DFT results

B-type Y2O3, external pressure of 20 GPa by MS1 (remark: doubtful) -> effective mass of electrons 1.35 m₀
PdHf2S6 (P-1, triclinic) by GLLB-SC -> effective mass of electrons 0.71 m₀
C8H18N4O6 (P2_1/c, monoclinic), external pressure of 1 GPa by r²SCAN+rVV10 (remark: doubtful: the result may have an error that comes from the set-up or the analysis) -> effective mass of electrons 5.16 m₀
Sr3BaSeTe3 (Amm2, orthorhombic), +2% isotropic strain within the (010) plane by mTASK (remark: doubtful) -> effective mass of electrons 0.39 m₀
C14H24Sn2 (C2/m, monoclinic), keeping the C14H24Ge2 lattice by HISS (remark: doubtful) -> effective mass of electrons 1.79 m₀
MoWSSe3 (Pm, monoclinic), uniaxially strained by -0.8% along [010] by r²SCAN+D3(BJ) (remark: doubtful) -> effective mass of electrons 0.63 m₀
BaSrRhH5 (Imm2), -1.2% uniaxial strain along [100] by HSE -> effective mass of electrons 0.62 m₀
C14H6Br2O2 (P-1, triclinic) by rVV10 -> effective mass of electrons 3.85 m₀
CsYCdCl6 (P312), on the lattice of CsScCdCl6 by r²SCAN -> effective mass of electrons 0.79 m₀
Al5Ga2P7 (R3m, rhombohedral), uniaxially strained by +2% along [11-20] by r²SCAN -> effective mass of electrons 0.36 m₀
HfCu2Cs2Se4 (C222, orthorhombic) by r²SCAN+rVV10 -> effective mass of electrons 0.53 m₀
MoWAs2Br2 (P3m1, trigonal), +1% isotropic strain within the (0001) plane by r²SCAN+rVV10 -> effective mass of electrons 0.54 m₀
Mg8SeTe7 (Fmm2, orthorhombic), +1.5% biaxial strain in (100), no Poisson relaxation by GGA-PBEsol -> effective mass of electrons 0.17 m₀
SnPtHfS6 (Cm, monoclinic) by rev-vdW-DF2 (remark: doubtful) -> effective mass of electrons 1.19 m₀
C6H16I2N2Pd (C2/c, monoclinic) by rVV10 -> effective mass of electrons 1.06 m₀
Tl2SrSe2O8 (R-3m, rhombohedral) by HISS+SOC -> effective mass of electrons 1.18 m₀
tetragonal TiCaO3 (I4/mcm, tetragonal), -2.25% strain along [001], no Poisson relaxation by SCAN (remark: doubtful) -> effective mass of electrons 0.79 m₀
BaTi2O5 (Pnma), +1.5% biaxial strain in the (100) plane, other dimensions held by GGA-PBEsol -> effective mass of electrons 1.94 m₀
vacancy-ordered double perovskite PtCs2Cl6 (Fm-3m, cubic), uniaxially strained by +0.8% along [110] by HSE (remark: doubtful) -> effective mass of electrons 0.80 m₀
CI2Se4 (Pna2_1, orthorhombic), external pressure of 2 GPa by HSE06+D3 -> effective mass of electrons 0.37 m₀
La6SbPO6 (Cm, monoclinic) by r²SCAN -> effective mass of electrons 0.77 m₀
CH3F2NOS (P-1, triclinic), external pressure of 0.5 GPa by rVV10 -> effective mass of electrons 1.27 m₀
MgCdSnPbS4 (I-4) by HSE -> effective mass of electrons 0.51 m₀
Se2Te (C2, monoclinic) by M06-SX -> effective mass of electrons 0.18 m₀
C3I3N3 (R-3c, rhombohedral) by DFT-LDA -> effective mass of electrons 0.81 m₀
BiInRb2Br6 (Fm-3m, cubic) by MGGAC -> effective mass of electrons 0.20 m₀
C2N4O4Se3 (C2/c, monoclinic), keeping the C2N4O4S3 lattice by rVV10 (remark: doubtful) -> effective mass of electrons 1.74 m₀
PbH3BrClF (Pnma, orthorhombic), external pressure of 4 GPa by r²SCAN+rVV10 -> effective mass of electrons 0.88 m₀
C20H16Br2 (P-1, triclinic), +0.8% isotropic strain within the (001) plane by rVV10 (remark: doubtful) -> effective mass of electrons 1.58 m₀
GaInP2 (P3m1, trigonal), +1.5% biaxial strain in (0001), no Poisson relaxation by GLLB-SC -> effective mass of electrons 0.11 m₀; vs experimental value: GaInP2 (alloy, F-43m): electron mass 0.092 m_e (film, optically detected cyclotron resonance)
C4H12CuN2O4 (P2_1/c, monoclinic), external pressure of 1 GPa by optB86b-vdW+U (remark: doubtful) -> effective mass of electrons 5.22 m₀
C2H4N2NiSe4 (P2_1/c, monoclinic) by r²SCAN+rVV10 -> effective mass of electrons 2.34 m₀